DFT results

inverse Heusler Fe2CoGa
functional: r²SCAN
unit-cell parameter a: 5.736 Å

Ti3AlC2 MAX phase
functional: r²SCAN
unit-cell parameter a: 3.069 Å
lattice parameter c: 18.631 Å
experiment: a = 3.075 Å (312 MAX phase)

Al4 Ba1 Se7 (space group No. 7)
functional: optB88-vdW
V/N: 27 Å³ per atom
experiment: volume 25.32 Å³/atom (93 K, diffraction)

ThSi (space group Pnma)
functional: r2SCAN, corrected for spin-orbit coupling
E_f: -0.7 eV per atom
experiment: formation enthalpy -126 kJ/mol (298 K)

La2 S5 Zr1 (space group No. 62)
functional: revPBE
unit-cell parameter a: 11.745 Å
lattice constant b: 8.231 Å
lattice parameter c: 7.516 Å
experiment: a = 11.478, b = 8.201, c = 7.38 Å (100 K, diffraction, on the paper's own axes)

Cu3CdTi4O12 (space group Im-3)
functional: PBE
spin moment per Cu atom: 0.55 Bohr magnetons

H1 Pd1 (space group No. 225)
functional: PBEsol
E_f: -0.2 eV per atom

C1 Ge1 V2 (space group No. 194)
functional: PET-MAD, harmonic, on a structure that the potential relaxed and DFT didn't
remark: without LO-TO splitting
ω_max(Γ): 663 1/cm

pyrophanite (MnTiO3)
functional: LDA
unit-cell parameter a: 5.008 Å
lattice parameter c: 13.884 Å
experiment: a = 5.155, c = 14.18 Å (pyrophanite, ilmenite type, 298 K, X-ray diffraction)

scheelite-type CaMoO4 (space group No. 88)
functional: r2SCAN+D4
εs: 11
experiment: static permittivity 10.79 (scheelite, tetragonal, ceramic, microwave dielectric measurement)

Cs1 O8 Te3 Y1 (space group No. 148)
functional: RPBE
E_f: -1.5 eV per atom

Ti2GaN (space group P63/mmc)
functional: optB88-vdW
B0: 160 GPa
experiment: bulk modulus 189 GPa (hexagonal, fit to compression data up to about 50 GPa)

Ba3Ho2P4S16 (space group Pbcn)
functional: revTPSS
V/N: 25 Å³ per atom
experiment: volume 24.58 Å³/atom (293 K, diffraction)

rhombohedral Bi2Te3 (space group No. 166)
functional: vdW-DF3-opt2
B0: 30 GPa
experiment: bulk modulus 32.5 GPa (alpha, rhombohedral tetradymite)

triphylite (LiFePO4)
functional: vdW-DF2
E_f: -2.1 eV per atom
experiment: formation enthalpy -1616 kJ/mol (triphylite, 298 K)

orthorhombic SiSe2 (space group Ibam)
functional: HSEsol
unit-cell parameter a: 6.268 Å
lattice constant b: 9.677 Å
lattice parameter c: 5.845 Å
experiment: a = 5.76, b = 6.03, c = 9.76 Å (diffraction, on the paper's own axes)

Cr2GeC MAX phase
functional: MS2
c33: 300 GPa
c44: 115 GPa
c66: 80.1 GPa

Ge3 Na1 P3 (space group No. 26), on the r2SCAN structure
functional: TASK
calculated bandgap: 1.8 eV
experiment: optical gap 2.06 eV (at an unstated temperature, by diffuse reflectance)

CsCl-type TlCl, on the r2SCAN+rVV10 structure
functional: r2SCAN+rVV10 with independent particles and r2SCAN+rVV10's gap, at 589 nm
refractive index: 2.51
Δn: 0.000
experiment: refractive index 2.247 (at 589 nm)

γ-Si3N4 (space group No. 227)
functional: r²SCAN
compressional wave velocity vp: 13.0 km/s
shear sound velocity: 8.24 km/s
Debye temperature: 1322 K
experiment: longitudinal speed of sound 12.55 km/s (cubic spinel (gamma), ceramic, Brillouin scattering), transverse speed of sound 7.84 km/s (cubic spinel (gamma), ceramic, Brillouin scattering); Si3N4 (phase not stated): Debye temperature 1248 K

C15 ScIr2 (space group Fd-3m)
functional: vdW-DF2
E_f: -0.8 eV per atom
experiment: formation enthalpy -199 kJ/mol (by direct synthesis calorimetry)

spinel CdIn2O4
functional: optB86b-vdW
calculated bandgap: 1.0 eV

BeAl2O4 (space group Pnma)
functional: r2SCAN+rVV10
isotropic shear modulus: 165 GPa
isotropic modulus of elasticity E: 403 GPa
aggregate Poisson's ratio: 0.219
c11: 450 GPa
c12: 128 GPa
c13: 112 GPa
experiment: shear modulus 160 GPa (chrysoberyl, single crystal, 298 K, isotropic average), Young's modulus 451 GPa (alexandrite), Poisson's ratio 0.3

RbAuI3 (space group C2/m)
functional: PBEsol
V/N: 39 Å³ per atom
experiment: volume 40.85 Å³/atom (295 K, diffraction)